Simulation summary

We ran r2SCAN+rVV10 on Ni₃TeO₆ (R3) and found that its local spin moment on Ni is 1.63 μB. Measurements on it find an ordered moment of 2.03 μB (for Ni, neutron powder diffraction).